formula & space group & system & method & remark & ionization potential [eV] & lab value \\
\hline
wurtzite ZnS & - & (10-10) face, 6.6 Å film & PBE0@PBE & - & 7.18 & ZnS (phase not stated): ionisation energy = 7.5 eV (photothreshold) \\
lonsdaleite (C) & - & (10-10) face, 17.4 Å film, hydrogen-capped & PBE0@PBE & - & 3.73 & - \\
ferroelectric NaNO2 & - & (100) face, 8.9 Å film & LAK & - & 5.80 & - \\
monoclinic HfO2 & P21/c & (010) surface, 7.8 Å film & PBE & - & 3.79 & - \\
Si-I & - & (001) face, 9.5 Å film, hydrogen-capped & PBEsol & - & 5.05 & - \\
Ge2SSe & - & sheet, under -1.2% of biaxial strain in its plane & HSEsol & - & 4.85 & - \\
PbCl2-type ThS2 & Pnma, orthorhombic & (001) face, 8.6 Å film & PBEsol & - & 6.72 & - \\
tiemannite (HgSe) & - & (110) face, 11.1 Å film & PBE & - & 5.31 & HgSe (F-43m): ionisation energy = 5.8 eV (photoelectric threshold) \\
orthorhombic GeSe & - & sheet, 3 layers & rev-vdW-DF2 & - & 4.72 & GeSe (orthorhombic (GeS-type, Pnma)): ionisation energy = 5.47 eV (photoemission) \\
In2GaAs3 & P3m1, trigonal & (11-20) face, 4.2 Å film & PBE+D3 & - & 5.09 & - \\
HfSe2 & - & titanium replacing hafnium in a sheet, 1 in 12 & HSE06 & - & 5.90 & - \\
MgZn2Se3 & Imm2, orthorhombic & (010) face, 12.2 Å film & TPSS & - & 6.09 & - \\
K2Se3 & Cmc2_1, orthorhombic & (110) face, 12.0 Å film & PBE & - & 4.20 & - \\
Si3GeSn2 & Imm2 & (100) surface, 6.2 Å film, hydrogen-capped & LDA & - & 4.74 & - \\
ordered Hf0.5Zr0.5O2 & Pmmn, orthorhombic & (100) face, 3.6 Å film & PBE & - & 6.06 & - \\
PbSnTe2 & R-3m & (11-20) surface, 9.2 Å film & HSE06 & - & 4.94 & - \\
Ge2N2O & Cmc2_1, orthorhombic & (010) face, 5.8 Å film & RPBE & - & 6.19 & - \\
In6P3SbAs2 & P31m & (10-10) surface, 19.2 Å film & PBEsol & - & 4.80 & - \\
Hf2SSe3 & Pm & sheet, 2 layers & rev-vdW-DF2 & - & 5.80 & - \\
SnCdO2 & - & sheet & PBE & doubtful & 5.13 & - \\
LaSO & Cmce, orthorhombic & (110) face, 8.1 Å film & LDA & - & 3.67 & - \\
TiPtSiGe & Pmn2_1, orthorhombic & (100) face, 3.7 Å film & LDA & - & 4.38 & - \\
perovskite LaInO3 & - & (100) face, 5.9 Å film & PBEsol & - & 5.44 & - \\
LiAgSe & P21 & (100) surface, 12.3 Å film & PBE & - & 4.93 & - \\